Computed values

BiRuLa2O6 [R3], at 10 GPa; DFT-PBE; net moment 0.10 μB/atom
MnSc2S4Cl2 [#139]; LAK; net moment 0.33 μB/atom
LiNbO3-type SnMnO3, -3% biaxial strain in the (0001) plane; DFT-PBEsol; net moment 0.00 μB/atom
VTaRb2O6 [#12]; DFT-r2SCAN; net moment 0.00 μB/atom
MnIn3Sr2O8 [#4]; PBE+U; net moment 0.29 μB/atom
CuAl2Co5 [#156]; DFT (LDA); net moment 0.70 μB/atom
K4CuCrS4 [I222]; PW91; net moment 0.30 μB/atom
NiPdPtCo [#6], +1% biaxial strain in the (001) plane; DFT-PBE; net moment 0.84 μB/atom
Ni5PtFeMn [#47]; LAK; net moment 1.38 μB/atom
Cs3CoF6 [Fm-3m]; DFT-HSE06 (remark: not the ground state); net moment 0.40 μB/atom
PtCoNi2 [R3m], on the lattice of PtPdNi2; DFT-PBE; net moment 0.85 μB/atom
PdCoGaAl [P4mm]; LAK; net moment 0.26 μB/atom
Zn5MnO6 [#8]; DFT-PBE (remark: not the ground state); net moment 0.41 μB/atom
CuNi6Co [#123], +0.8% uniaxial strain along [001]; optB88-vdW; net moment 0.61 μB/atom
Mn3Ge [#223], -2% uniaxial strain along [001]; DFT-PBEsol; net moment 0.55 μB/atom; vs measured: unstrained Mn3Ge (D0_22, I4/mmm): saturation moment per atom = 0.23 μB (298 K, composition Mn3.4Ge)
CoCrBr4 [#65], at 6 GPa; DFT-HSE06; net moment 0.17 μB/atom
TiNb2MoCo8 [P-4m2], -1% biaxial strain in the (100) plane; DFT-PBE; net moment 0.30 μB/atom
NiY2Si4O12 [#12]; DFT-r2SCAN; net moment 0.10 μB/atom
Pb2TiTaO6 [P4/mmm], +1% uniaxial strain along [100]; DFT (LDA) (remark: doubtful); net moment 0.00 μB/atom
Fe6PtGe [P4/mmm], -1.6% uniaxial strain along [001]; WC; net moment 1.79 μB/atom
FeBaO3 [#221], spins ferromagnetic; DFT-PBEsol; net moment 0.71 μB/atom; vs measured: FeBaO3 (cubic perovskite, Pm-3m): saturation moment per atom = 0.7 μB (powder, in a saturating field, magnetisation)
MnBaSb2 [#139], at 4 GPa; HSEsol; net moment 0.00 μB/atom
FeLaSr3O6 [#167]; DFT-r2SCAN; net moment 0.00 μB/atom
crednerite MnCuO2, +1.5% uniaxial strain along [010]; DFT-PBEsol; net moment 1.00 μB/atom
Li2MnF6 [P-3m1]; DFT-r2SCAN; net moment 0.33 μB/atom
MnRh [Pm-3m], +2% biaxial strain in the (001) plane, other dimensions held; DFT-PBEsol; net moment 2.04 μB/atom
FeNi [#129], +2% biaxial strain in the (110) plane, other dimensions held; WC; net moment 1.59 μB/atom; vs measured: unstrained FeNi (alloy, Fm-3m): saturation moment per atom = 1.64 μB (magnetic induction)
GdAsO4 [I41/amd]; PBE+U; net moment 1.17 μB/atom
Al2Mn3Nb3 [#160]; DFT-PBE; net moment 0.65 μB/atom
Sr2CrPbO6 [Fm-3m]; r2SCAN+rVV10; net moment 0.20 μB/atom
Sn4Cu3Co [#156], on the lattice of CoCu3In4; DFT-PBEsol; net moment 0.10 μB/atom
FeSb [#63]; DFT-PBEsol; net moment 0.00 μB/atom